Calculated properties

In the lab, CuCl (F-43m) shows a = 5.418 Å (nantokite, zincblende) and a density of 4139 kg/m³.
Q: What does GGA-PBE give for nantokite (CuCl)?
A: The lattice constant a is 5.426 Å, the density is 4.116 g/cm³, the mean distance to the nearest neighbour is 2.350 Å, the shortest distance from Cu to its first shell of neighbours is 2.350 Å and the longest distance from Cu to its first shell of neighbours is 2.350 Å.

Q: What does GGA-PBEsol give for Sr₂TiRuO₆ [P4/mmm] ((001) plane strained biaxially by -0.75%)?
A: The lattice constant a is 3.855 Å, the lattice constant c is 7.877 Å, the density is 5.961 g/cm³, the mean distance to the nearest neighbour is 2.090 Å, the shortest distance from O to its first shell of neighbours is 1.927 Å and the longest distance from O to its first shell of neighbours is 1.997 Å.

In the lab, CuI (F-43m) shows a = 6.051 Å (marshite, sphalerite type, 299 K, X-ray diffraction) and a density of 5.62 g/cm³ (288 to 298 K).
Q: What does r²SCAN give for gamma-CuI [F4̄3m]?
A: The lattice constant a is 6.023 Å, the density is 5.791 g/cm³ and the mean distance to the nearest neighbour is 2.608 Å.

Task: estimate the GGA-PBEsol result for CaTaNb2O6 [Amm2].
Answer: lattice constant a 2.890 Å, lattice constant b 11.69 Å, lattice constant c 7.324 Å, density 6.751 g/cm³, mean distance to the nearest neighbour 2.020 Å and shortest distance from Nb to its first shell of neighbours 1.934 Å

Task: estimate the rev-vdW-DF2 result for Sn₃Pb₃C₄Ge₂ [P3m1] (external pressure of 4.5 GPa).
Answer: lattice constant a 3.821 Å, lattice constant c 19.44 Å, density 7.911 g/cm³, mean distance to the nearest neighbour 2.274 Å, shortest distance from Ge to its first shell of neighbours 2.527 Å and longest distance from Ge to its first shell of neighbours 2.712 Å

As measured, Al2SiO5 (P-1) has a = 7.12, b = 7.848, c = 5.574 Å (single crystal, single-crystal X-ray diffraction, on the paper's own axes). As measured, unstrained Al2SiO5 (kyanite, P-1) has a density of 3.6 g/cm³ (specific gravity).
Task: estimate the GGA-PBE result for kyanite (Al2SiO5) [P-1] (+3% uniaxial strain along [001]).
Answer: lattice constant a 5.594 Å, lattice constant b 7.181 Å, lattice constant c 8.173 Å, density 3.492 g/cm³, mean distance to the nearest neighbour 1.740 Å and shortest distance from O to its first shell of neighbours 1.640 Å

Experiment gives unstrained In5Cl9 (R-3c) a = 12.343, c = 17.831 Å (diffraction).
Task: estimate the GGA-PBEsol result for In5Cl9 [R-3c] (+2.4% biaxial strain in the (0001) plane).
Answer: lattice constant a 12.53 Å, lattice constant c 17.26 Å, density 3.792 g/cm³, mean distance to the nearest neighbour 2.647 Å, shortest distance from Cl to its first shell of neighbours 2.432 Å and longest distance from Cl to its first shell of neighbours 2.662 Å

Q: What does PBE+U give for LuVMn₆O₁₂ [C2/m]?
A: The lattice constant a is 10.81 Å, the lattice constant b is 7.161 Å, the lattice constant c is 7.709 Å and the β of the conventional cell is 134.0 °.